SnSe, sheet
functional: PET-OMat-S (machine-learned potential)
remark: without LO-TO splitting
top optical phonon: 195 cm-1

ruthenium diboride (RuB₂) (space group Pmmn)
functional: PET-MAD-S 1.6 (machine-learned potential)
remark: without LO-TO splitting
top optical phonon: 802 cm-1

Nb₃Co₃SnGeSi₂ (space group Pm)
functional: PET-OMat-S (machine-learned potential)
remark: without LO-TO splitting
top optical phonon: 481 cm-1

cubic cadmium telluride (space group F4̄3m), +2% biaxial strain in the (111) plane
functional: DFT (PBEsol)
remark: without LO-TO splitting
top optical phonon: 138 cm-1
observed: unstrained CdTe (F-43m): highest zone-centre phonon = 141 cm⁻¹ (Raman scattering)

B2 LaMg (space group Pm-3m), +1% biaxial strain in the (110) plane
functional: DFT (r2SCAN)
remark: without LO-TO splitting
top optical phonon: 199 cm-1

VOs₂Al (space group Fm3̄m)
functional: DFT (LDA)
remark: without LO-TO splitting
top optical phonon: 357 cm-1

lithium thiogallate (LiGaS₂) (space group P3m1)
functional: DFT (PBE)
remark: without LO-TO splitting
top optical phonon: 451 cm-1

Ca₂TiPbO₆ (space group Fm3̄m)
functional: WC
remark: without LO-TO splitting
top optical phonon: 845 cm-1